First-principles data

1. zinc silicate (I4̄2d, #122): SevenNet-0+D3(BJ) (machine-learned potential) average volume per atom 11.6 A^3/atom [experiment: Zn2SiO4 (R-3): volume 12.42 Å³/atom (diffraction)]